DFT results

| Crystal | Symmetry | Method | Average volume per atom [A^3/atom] | measured |
|---|---|---|---|---|
| KRbGeI4 | #63 | r2SCAN | 44.5 | - |
| HfS | #109 | SevenNet-0 (machine-learned potential) | 17.4 | - |
| K4BeP2 | #166 | PBEsol | 31.3 | volume = 32.36 Å³/atom (diffraction) |
| Rh3Al | Pmmn | PBEsol | 13.7 | - |